HSE06@PBE predicts that a two-dimensional crystal of GaInSe2 (#186) (2-layer) has a theoretical direct band gap of 1.753 eV.
PBE+D3 gives a (101)-oriented surface of CuLiS (#131) (12.7 Å thick film) a theoretical direct band gap of 1.157 eV.
PBE predicts that a two-dimensional crystal of rhombohedral molybdenum disulphide (layer count 1) has a theoretical direct band gap of 1.778 eV.
r2SCAN predicts that hafnium germanate (#88) has a theoretical direct band gap of 5.140 eV.
SCAN predicts that TlGaSeTe (R3m) has a theoretical direct band gap of 0.215 eV.
HSE06@PBE gives a (110)-oriented surface of cubic zinc sulphide (3.8 Å thick film) a theoretical direct band gap of 4.000 eV. In experiments on bulk ZnS (sphalerite, F-43m), the band gap is 3.6 eV.
rSCAN predicts that a (001)-oriented film of quicklime (thickness ≈ 14 Å, Mg substituted for the outermost Ca) has a theoretical direct band gap of 3.669 eV.
HSE06@PBE gives a (100)-oriented surface of AlLaCaO4 (#107) (9.3 Å thick film) a theoretical direct band gap of 4.179 eV.
HSE06@PBE predicts that a (110)-oriented surface of zircon-type ZrSiO4 (7.0 Å thick film) has a theoretical direct band gap of 6.220 eV.
LDA gives a (11-20)-oriented surface of AlGaInAs3 (#156) (10.3 Å thick film) a theoretical direct band gap of 0.978 eV.
vdW-DF predicts that silicon carbide (#187) has a theoretical direct band gap of 3.004 eV. Experimentally, SiC (3C, F-43m) has a smallest direct gap of 6.0 eV (298 K).
PBE0@PBE predicts that a sheet of InGa5Te6 (Cm) (1 layer) has a theoretical direct band gap of 3.070 eV.
LAK gives a (010)-oriented surface of ZnMg5O6 (#65) (12.7 Å thick film) a theoretical direct band gap of 4.115 eV.
optB88-vdW predicts that a (010)-oriented surface of SnSi3 (#42) (film thickness: 4.8 Å, termination: H) has a theoretical direct band gap of 1.941 eV.
LDA predicts that strontium magnesium fluoride (#36) has a theoretical direct band gap of 6.405 eV.
GLLB-SC predicts that beta-beryllia has a theoretical direct band gap of 10.94 eV. In the lab, BeO (P63mc) shows a band gap of 10.6 eV.
HSE06@PBE predicts that a (11-20)-oriented surface of ZnCdS2 (#156) (6.0 Å thick film) has a theoretical direct band gap of 3.201 eV.
LDA predicts that a sheet of Hf2SnS6 (C2/m) (2 layers) has a theoretical direct band gap of 1.400 eV.
PBE predicts that a (001)-oriented surface of Al2Ga2SiO8 (#12) (7.5 Å thick film) has a theoretical direct band gap of 1.531 eV.
HSE06@PBE gives a two-dimensional crystal of BiSb3S3Te3 (#8) (2-layer) (remark: doubtful: the step to a band edge, which was taken from another method's bands, may not hold here) a theoretical direct band gap of 0.613 eV.
HSE06 predicts that a two-dimensional crystal of Sn2GeSe6 (#12) (2-layer) (remark: doubtful: the step to a band edge, which was taken from another method's bands, may not hold here) has a theoretical direct band gap of 0.925 eV.
HSE06@PBE predicts that a (10-10)-oriented surface of GaInAl2O6 (#164) (5.4 Å thick film) has a theoretical direct band gap of 3.443 eV.
HSE06@PBE predicts that a (10-10)-oriented surface of GaInS3 (#155) (7.4 Å thick film) has a theoretical direct band gap of 2.251 eV. Experimentally, bulk GaInS3 (P61) has a band gap of 2.73 eV (imaging spectroscopic ellipsometry).
PBE predicts that the (010) surface of Cu2InAlO4 (C2/m) (6.1 Å film) has a theoretical direct band gap of 0.384 eV.